Calculated properties

- Zr3InN (space group Pm-3m): r2SCAN total magnetic moment per atom 0.00 μB per atom
- Ca2Pd3Al (space group R-3m, No. 166): PBEsol incompressibility 97 GPa
- monoclinic rubidium tantalate, (001) surface: r2SCAN (remark: may be polar) surface energy σ 1.04 J m⁻²
- Ta4AlC3 (space group P63/mmc): r2SCAN incompressibility 248 GPa [experiment: bulk modulus = 261 GPa (powder, anvil cell compression)]
- BaBi2O6 (space group P-31m, No. 162): r2SCAN ΔH_f -1.50 eV per atom
- ScHf3N2 (space group P-3m1, No. 164): r2SCAN total magnetic moment per atom 0.00 μB per atom
- HZO (HfZrO4) (space group P21, No. 4), neutral O vacancy, O-rich: r2SCAN E_form 6.37 eV
- Y8Sc23CrO48 (space group P2, No. 3): r2SCAN density 4.24 g/cm³, energy relative to competing phases 45 meV/atom, cohesive energy (E_coh) 7.09 eV per atom
- PrAg8Al4 (space group I4/mmm), (310) surface: r2SCAN surface energy σ 1.20 J m⁻²
- BiO(CH4N2)(CH4PO3N2)(CH5PO3N2)2(OH)2 (space group P1, No. 1): HSE06+D3 atomic volume 9.5 Å3/atom
- Mg2NiNb2O8 (space group C2/c, No. 15): r2SCAN (remark: the magnetic order is undecided) max. atomic moment 1.65 μ_B, spontaneous magnetization 0.16 T, ferromagnetic stabilization energy relative to the lowest competing magnetic order 0.0 meV per magnetic atom
- SrAu2SnS4 (space group I222, No. 23): r2SCAN E_b (hydrogenic donor) 50.1 meV, donor Bohr radius 12.0 Å, static permittivity ε_s in the screened Coulomb potential of a point charge 12.6